First-principles data

Task: estimate the HISS result for a (010)-oriented surface of PdRh5Y6 (Cmmm) (21.5 Å thick layer).
Answer: calculated band gap 0.00 eV

Q: What does rev-vdW-DF2 give for a (010)-oriented surface of AlLa2Si (Pmc2_1) (12.1 Å thick layer)?
A: The calculated band gap is 0.00 eV.

Q: What does HSE give for a (001)-oriented slab of Nb8TaTi2 (film thickness ~12 Å, plane indexed on the ordered lattice, Zr replacing the outermost Nb atoms)?
A: The calculated band gap is 0.00 eV.

Task: estimate the HSE result for SrAl2TiO6 (C2/c).
Answer: calculated band gap 5.80 eV

Q: What does HISS give for CrMgRbBr6 (P312)?
A: The calculated band gap is 3.77 eV.

Q: What does GGA-PBEsol give for a (100)-oriented surface of VO2 (I4/m) (5.0 Å thick layer)?
A: The calculated band gap is 0.00 eV.
Experimentally, bulk VO2 (phase not stated) has an optical gap of 0.6 eV (semiconducting low-temperature phase, approximate, gradual absorption edge, optical absorption).

Q: What does HSE give for Ga4IrFeY2 (Amm2) (remark: not the ground state)?
A: The calculated band gap is 0.00 eV.

Task: estimate the HSE result for a (001)-oriented surface of Al12Re (Im-3) (3.7 Å thick layer).
Answer: calculated band gap 0.00 eV

Q: What does r²SCAN give for the (10-10) surface of Sr3P2 (P-3m1) (13.2 Å film)?
A: The calculated band gap is 0.29 eV.

Task: estimate the HSE result for a (010)-oriented surface of HgTlCl3 (Pnma) (8.6 Å thick layer).
Answer: calculated band gap 3.94 eV
Experiment gives bulk HgTlCl3 (Pnma) a band gap of 2.74 eV (single crystal, 292 K, optical absorption edge).

Task: estimate the HSE06+D3 result for Bi4Se7S (Cm).
Answer: calculated band gap 1.36 eV

Task: estimate the GGA-PBEsol result for the (110) surface of YPdGe2 (P21/m) (8.6 Å film).
Answer: calculated band gap 0.00 eV

Q: What does r²SCAN give for AlWMoNb3 (Cm)?
A: The calculated band gap is 0.00 eV.

Q: What does OFR2 give for La2Cr2CSi2 (I4/mmm)?
A: The calculated band gap is 0.00 eV.

Q: What does HISS give for ZnCaSr4 (P4/mmm)?
A: The calculated band gap is 0.00 eV.

Task: estimate the HSEsol result for PdAg3PtNb (Pm).
Answer: calculated band gap 0.00 eV

Q: What does HISS+SOC give for WAlLaO6 (P312)?
A: The calculated band gap is 5.34 eV.

Q: What does r²SCAN give for MnPbMg2O6 (R3)?
A: The calculated band gap is 1.74 eV.

Task: estimate the LDA result for CoRh (I4_1/amd).
Answer: calculated band gap 0.00 eV

Task: estimate the rMS-RPBEl result for a (100)-oriented surface of BiMgS2Br (C2/m) (12.6 Å thick layer).
Answer: calculated band gap 1.55 eV

Task: estimate the HSE result for a (010)-oriented surface of CuLaSrSe3 (P2_1/m) (6.2 Å thick layer).
Answer: calculated band gap 1.99 eV

Q: What does HSE give for a (10-10)-oriented surface of NiPdGe (P-62m) (21.5 Å thick layer)?
A: The calculated band gap is 0.00 eV.

Q: What does HSE give for Al2Te3 (R-3)?
A: The calculated band gap is 0.47 eV.
Experiment gives Al2Te3 (phase not stated) a band gap of 2.5 eV.

Task: estimate the r2SCAN+rVV10 result for the (110) surface of InGaBi2 (I-42d) (4.6 Å film).
Answer: calculated band gap 0.87 eV

Task: estimate the BEEF-vdW result for PtY5Te4 (I4/mmm).
Answer: calculated band gap 0.00 eV

Task: estimate the r²SCAN result for the (100) surface of SrScSb (P4/nmm) (6.8 Å film).
Answer: calculated band gap 0.00 eV

Task: estimate the HSE result for the (110) surface of Ca2LaCu (P4mm) (5.1 Å film).
Answer: calculated band gap 0.00 eV

Q: What does HSE give for WMg2TeO8 (P2)?
A: The calculated band gap is 4.47 eV.

Q: What does HSEsol give for a (111)-oriented slab of Al2Ir6B (film thickness ~9 Å, plane indexed on the ordered lattice, In replacing the outermost Al atoms)?
A: The calculated band gap is 0.00 eV.

Q: What does HSE give for a (001)-oriented surface of GaAgCa2N (P2_1/m) (22.1 Å thick layer)?
A: The calculated band gap is 0.00 eV.

Task: estimate the HSE result for a (001)-oriented slab of In8Mg (about 10 Å thick, with gallium in place of the outermost indium).
Answer: calculated band gap 0.00 eV

Q: What does HSE give for a (001)-oriented surface of La2Sb (Pnma) (21.0 Å thick layer)?
A: The calculated band gap is 0.00 eV.
When bulk La2Sb (I4/mmm) is measured, the band gap is 0 eV (a metal, no gap).